the (001) Fe8 Ga1 surface [I4/mmm, no. 139] was studied in r²SCAN, where its γ$_{surf}$ equals 2.24 J/m2.
Within HSE06 (on a learned potential's structures, which DFT didn't relax again where its forces were small, with any size correction from that potential's own relaxations, and in HSE06's lattice), ilmenite-type MnSnO3 [R-3] is found to have a 3D migration barrier of interstitial H (HSE06) of 0.673 eV.
Within r²SCAN+rVV10, triazidoheptazine [P6$_{3}$/m, no. 176] is found to have a crystallographic density D$_{x}$ of 1.87 g/cm^3, a signed distance to the hull of all other phases (positive above) of 408 meV atom⁻¹ and a cohesive energy (E$_{coh}$) of 5.22 eV atom⁻¹.
Ga2 La1 [P6/mmm, no. 191] was studied in r²SCAN, where its volume per atom equals 23.9 Å³ per atom. As measured, it has a volume of 23.79 Å³/atom (diffraction).
UO2(C3H12N2)(SO4)2·H2O [P2/c] was studied in HSE, where its calculated direct band gap equals 4.40 eV and its calculated band gap with SOC equals 4.14 eV.
Ge1 Na2 O6 Te1 [R3, no. 146] was studied in r²SCAN, where its crystallographic density D$_{x}$ equals 4.75 g/cm^3, its signed distance to the hull of all other phases (positive above) equals -44 meV atom⁻¹ and its cohesive energy (E$_{coh}$) equals 4.22 eV atom⁻¹.
the (110) Co2 Ga1 Ge1 surface [Fm$\bar{3}$m, no. 225] was studied in the study of adsorption in BEEF-vdW (on RPBE's structures), where its standard deviation of the oxygen adsorption energy over the BEEF-vdW ensemble equals 0.33 eV.
Within r²SCAN, As4 Ga2 Si1 Zn1 [I$\bar{4}$2m, no. 121] is found to have a formation energy per atom of -0.37 eV atom⁻¹.
Within r²SCAN, the (001) Rh2 Y2 Zn1 surface [Immm, no. 71] is found to have a work function φ of 2.69 eV.
Within r²SCAN, Cd2 Hg1 [I4/mmm, no. 139] is found to have a formation energy per atom of 0.00 eV atom⁻¹.
H1 Hf2 Rh6 [Fm$\bar{3}$m, no. 225] was studied in r²SCAN, where its crystallographic density D$_{x}$ equals 13.29 g/cm^3, its signed distance to the hull of all other phases (positive above) equals -3 meV atom⁻¹, its cohesive energy (E$_{coh}$) equals 6.05 eV atom⁻¹ and its density of states at the Fermi energy equals 0.50 per eV per atom.
LaNi2In2 [I4/mmm] was studied in r²SCAN+rVV10, where its crystallographic density D$_{x}$ equals 8.05 g/cm^3, its signed distance to the hull of all other phases (positive above) equals 78 meV atom⁻¹, its cohesive energy (E$_{coh}$) equals 4.24 eV atom⁻¹ and its density of states at the Fermi energy equals 0.76 per eV per atom.
F4 Sn1 Zn1 [P$\bar{1}$, no. 2] was studied in r²SCAN+rVV10, where its elongation of the crystal's equilibrium form equals 1.2, its flatness of the equilibrium crystal habit equals 1.352, its area fraction of the dominant facet family in the Wulff shape equals 30 %, its mean specific surface energy of the Wulff polyhedron equals 0.44 J/m2, its formation energy at a particle size of 5 nm equals -2.471 eV atom⁻¹ and its sphericity Ψ of the equilibrium particle shape equals 0.90.
Within RPBE, the (100) B2 Pd5 surface [C2/c, no. 15] (remark: on (100), nearest to B, at a higher saddle than the lowest, with the bond at 1.26 Å) is found to have a RPBE transition-state energy for O$_{2}$ dissociation of 0.42 eV.
The (100) surface of ZnIn2SnSb4 [Pc] was studied in RPBE (remark: relaxed again to a volume 9% larger than its try's), where its RPBE adsorption energy of H equals 0.45 eV.
Within HSE, Cd8 Hf1 Hg3 Se12 [P1, no. 1] is found to have a calculated band gap of 0.99 eV.
Within r²SCAN, As1 P1 Pb1 Zn1 [I2$_{1}$2$_{1}$2$_{1}$, no. 24] is found to have a total magnetic moment per atom of 0.00 Bohr magnetons per atom.
Within r²SCAN+rVV10, Sc4 Se3 Si1 [I4/mmm, no. 139] is found to have an elongation of the crystal's equilibrium form of 1.06, a flatness of the equilibrium crystal habit of 1, a mean specific surface energy of the Wulff polyhedron of 0.81 J/m2, a formation energy at a particle size of 5 nm of -1.496 eV atom⁻¹ and a sphericity Ψ of the equilibrium particle shape of 0.82.
Within r²SCAN, Ba2 Cr1 O5 [C2/m, no. 12] is found to have a volume per atom of 18.2 Å³ per atom.
Within r²SCAN, the (110) Bi1 Pd6 Zr1 surface [Fm$\bar{3}$m, no. 225] is found to have a work function φ of 4.25 eV.
Within r²SCAN, Al1 Ga1 S4 Sr1 [P4/nbm, no. 125] is found to have a calculated band gap of 3.11 eV.
the (110) Co4 La3 Si4 surface [I$\bar{4}$3m, no. 217] was studied in r²SCAN, where its work function φ equals 2.55 eV.
alpha-cristobalite GeO2 [P41212] was studied in HSE, where its calculated direct band gap equals 5.45 eV and its calculated band gap with SOC equals 5.45 eV. Experimentally, GeO2 (rutile, P42/mnm) has a band gap of 4.68 eV (10 K, optical absorption) and a band gap of 4.68 eV.
Within the study of a defect (r²SCAN+rVV10, against HSE06's band edges), interstitial Na in PrTeI [Pmmn] is found to have a defect formation enthalpy at mid-gap E$_{F}$ under the growth conditions most favourable to the defect of -0.73 eV and an interstitial formation energy at mid-gap (elemental reference) of -2.00 eV.
Within r²SCAN, Pt1 Sn1 Y2 [Fm$\bar{3}$m, no. 225] is found to have a modulus of rigidity of 22 GPa and a Young's modulus of elasticity of 61 GPa.
Within DFT-LDA, the (221) divanadium carbide surface [Pbcn, no. 60] is found to have a work function φ of 3.53 eV.
Be1 Ca2 O7 Si2 [P$\bar{4}$2$_{1}$m, no. 113] was studied in r²SCAN+rVV10, where its modulus of rigidity equals 69 GPa and its Young's modulus of elasticity equals 173 GPa.
YNiBN [P4/nmm] was studied in r²SCAN+rVV10, where its total magnetic moment per atom equals 0.00 Bohr magnetons per atom.
Ba2 Cu2 Hf1 S5 [C2/m, no. 12] was studied in r²SCAN, where its bulk elastic modulus equals 60 GPa.
Within r²SCAN, Mn3Co4Ge [I4/mmm] is found to have a largest atom-resolved magnetic moment of 3.08 μB, a J$_{s}$ of 1.65 T, an abs((N_↑ − N_↓)/(N_↑ + N_↓)) at E$_{F}$ of 93 % and a min(E$_{non}$-FM) − E$_{FM}$ of 106 meV per magnetic atom.
MnP-type cobalt arsenide was studied in r²SCAN, where its calculated band gap equals 0.00 eV. In experiments on it, the band gap is 0 eV (a metal, no gap).
Within HSE, F4 Tl2 Zn1 [I4/mmm, no. 139] is found to have a calculated band gap of 4.71 eV.